First-principles data

With PBEsol, we obtain for monoclinic intermetallic Co5Cu (P2/m, No. 10) (+3% biaxial strain parallel to (010)) an average volume per atom of 11.0 Å³/atom.
Calculations on tetragonal beryllium gallium telluride BeGa2Te4 (I-4, No. 82) with PET-OMat-S (machine-learned potential) yield an average volume per atom of 29.5 Å³/atom.
With r2SCAN, we obtain for monoclinic intermetallic SrPdIn3Ga (Cm, No. 8) an average volume per atom of 23.4 Å³/atom.
With HSE06, we obtain for orthorhombic intermetallic NiAu4Cu3 (Pmmm, No. 47) an average volume per atom of 14.6 Å³/atom.
With PBEsol, we obtain for Cd2LuPt (Cmcm) an average volume per atom of 20.6 Å³/atom.
With MACE-MPA-0 (machine-learned potential), we obtain for orthorhombic Ba2ZnAsBi (Cmc2_1, No. 36) an average volume per atom of 35.7 Å³/atom.
With r2SCAN, we obtain for orthorhombic intermetallic NbPd6Cu (Amm2, No. 38) an average volume per atom of 14.8 Å³/atom.
With PBEsol, we obtain for Ga3PAsSb (P3m1) (-2% uniaxial strain along [0001]) an average volume per atom of 23.4 Å³/atom.
With PBEsol, we obtain for hexagonal intermetallic Mg7Ga (P-6m2, No. 187) an average volume per atom of 21.4 Å³/atom.
With r2SCAN, we obtain for orthorhombic tin silicide Sn3Si2 (Imma, No. 74) an average volume per atom of 28.6 Å³/atom.
Calculations on rhombohedral BiOF (bismuth oxide fluoride) (R-3m, No. 166) with rev-vdW-DF2 yield an average volume per atom of 16.0 Å³/atom. Experimentally, BiOF (P4/nmm) has a volume of 14.57 Å³/atom (diffraction).
Calculations on tetragonal HfZrO4 (HZO) (I4_1/a, No. 88) with MACE-MPA-0 (machine-learned potential) yield an average volume per atom of 11.5 Å³/atom.
Calculations on ZrSeTe (C2/m) with r²SCAN+rVV10 yield an average volume per atom of 28.7 Å³/atom.
Calculations on InSc2BSb4 (P-4m2) with PET-OMat-S (machine-learned potential) yield an average volume per atom of 30.8 Å³/atom.
Calculations on orthorhombic strontium vanadium oxide SrV2O5 (Pmmn, No. 59) with r2SCAN yield an average volume per atom of 13.3 Å³/atom.
Calculations on HgCd3S4 (R3m) with HSE06 yield an average volume per atom of 25.7 Å³/atom.
With r2SCAN, we obtain for cubic Pd (palladium) (Fm-3m, No. 225) (+0.75% biaxial strain parallel to (111)) an average volume per atom of 15.1 Å³/atom. When unstrained Pd (Fm-3m) is measured, the volume is 14.71 Å³/atom (diffraction).
With PET-OMAD-S (machine-learned potential), we obtain for tetragonal intermetallic Au4Cu3In (I4/mmm, No. 139) (uniaxial strain ε = +2.4% along [100]) an average volume per atom of 15.4 Å³/atom.
Calculations on trigonal SbSeBr (antimony selenobromide) (P3m1, No. 156) with r²SCAN+D3(BJ) yield an average volume per atom of 29.8 Å³/atom.
Calculations on orthorhombic copper zinc silicon sulfide (uniaxial strain ε = +3% along [010]) with r2SCAN yield an average volume per atom of 18.1 Å³/atom. In experiments on unstrained Cu2ZnSiS4 (Pmn21), the volume is 18.26 Å³/atom (296 K, diffraction).
Calculations on monoclinic PtTiSe3Te (Cm, No. 8) (under 1.5 GPa) with rev-vdW-DF2 yield an average volume per atom of 22.2 Å³/atom.
Calculations on monoclinic InZnGeAs3 (Cm, No. 8) (-3% biaxial strain parallel to (001)) with PBEsol yield an average volume per atom of 23.4 Å³/atom.
Calculations on tetragonal intermetallic Co2Pt4AuCu (P4mm, No. 99) (-1.5% biaxial strain parallel to (110)) with PET-OMat-S (machine-learned potential) yield an average volume per atom of 14.2 Å³/atom.
With LDA, we obtain for tetragonal C4H8I4Sn (P-42_1c, No. 114) (+1.5% biaxial strain parallel to (110)) an average volume per atom of 17.4 Å³/atom. In the lab, unstrained C4H8I4Sn (P-421c) shows a volume of 19.25 Å³/atom (298 K, diffraction).
Calculations on trigonal WSeTe (P-3m1, No. 164) (C2/m ordered phase, 10% dissimilar pairs) with rev-vdW-DF2 yield an average volume per atom of 23.0 Å³/atom.
With LDA, we obtain for C3H9ISn (P21/m) (at 3 GPa) an average volume per atom of 9.9 Å³/atom.
With OFR2, we obtain for rhombohedral intermetallic ThBi (R-3m, No. 166) (uniaxial strain ε = +2% along [0001]) an average volume per atom of 30.2 Å³/atom.
Calculations on Co4Ag3 (R-3m) (+0.75% uniaxial strain along [11-20]) with r2SCAN yield an average volume per atom of 13.7 Å³/atom.
With SevenNet-0 (machine-learned potential), we obtain for tetragonal USbBi (P4/nmm, No. 129) (+1.2% biaxial strain parallel to (100)) an average volume per atom of 29.0 Å³/atom.
With LDA, we obtain for Cd2ZnS2Te (P3m1) (+1.5% uniaxial strain along [1-100]) an average volume per atom of 24.8 Å³/atom.
Calculations on Hf4N3 (R-3m) (-1.5% biaxial strain in the (0001) plane) with PBEsol yield an average volume per atom of 12.7 Å³/atom.
Calculations on tetragonal In3AgAs2S2 (P-4m2, No. 115) with vdW-DF-C09 yield an average volume per atom of 26.7 Å³/atom.